First-principles data

With PBEsol, we obtain for A15 V3Ge [Pm-3n] (remark: without LO-TO splitting) a top zone-centre optical mode of 279 1/cm. In experiments on unstrained Mg2Si (Fm-3m), the highest zone-centre phonon is 267 cm⁻¹ (at 300 K). With PBEsol+D3(BJ), we obtain for Mg2Si [Fm-3m] (-0.75% biaxial strain in the (001) plane) (remark: without LO-TO splitting) a top zone-centre optical mode of 312 1/cm. Calculations on InBPSb [R3m] with vdW-DF-C09 (remark: without LO-TO splitting) yield a top zone-centre optical mode of 679 1/cm. In the lab, ZnSe (F-43m) shows a highest zone-centre phonon of 207 cm⁻¹ (zincblende, Raman scattering). Calculations on ZnSe (zinc monoselenide) with PET-OMAD-S (machine-learned potential) (remark: without LO-TO splitting) yield a top zone-centre optical mode of 208 1/cm. Calculations on Pb2SnS3 [P-3m1] with PET-OMAD-S (machine-learned potential) (remark: without LO-TO splitting) yield a top zone-centre optical mode of 218 1/cm. Calculations on MgAgAs-type LuNiSb with PBEsol (remark: without LO-TO splitting) yield a top zone-centre optical mode of 196 1/cm. Calculations on HfGeN2 [P-6m2] with PBEsol (remark: without LO-TO splitting) yield a top zone-centre optical mode of 575 1/cm. In experiments on LiBr (Fm-3m), the highest zone-centre phonon is 171 cm⁻¹ (film, 295 K, far-infrared transmission minimum). With PET-OMAD-S (machine-learned potential), we obtain for rock-salt LiBr [Fm-3m] (at 15 GPa) (remark: without LO-TO splitting) a top zone-centre optical mode of 329 1/cm. With PBEsol, we obtain for BAl2AsSb2 [I-4m2] (remark: without LO-TO splitting) a top zone-centre optical mode of 520 1/cm. With PBEsol, we obtain for ilmenite CdSnO3 [R-3] (remark: without LO-TO splitting) a top zone-centre optical mode of 596 1/cm. Calculations on hexagonal nickel monoantimonide (-3% uniaxial strain along [0001]) with SevenNet-l3i5 (machine-learned potential) (remark: without LO-TO splitting) yield a top zone-centre optical mode of 266 1/cm. Calculations on SrSi2 [R-3m] with PET-OMAD-S (machine-learned potential) (remark: without LO-TO splitting) yield a top zone-centre optical mode of 393 1/cm.